Within r²SCAN+U, rutile SnO2 in #136 is found to have a cell volume per atom of 12.1 Å³ per atom. Experimentally, it has a volume of 11.92 Å³/atom (diffraction).
Within r²SCAN+rVV10, hexagonal Zr5SiSb3 in #193 is found to have an elastic shear modulus of 77 GPa and an elastic modulus of 192 GPa.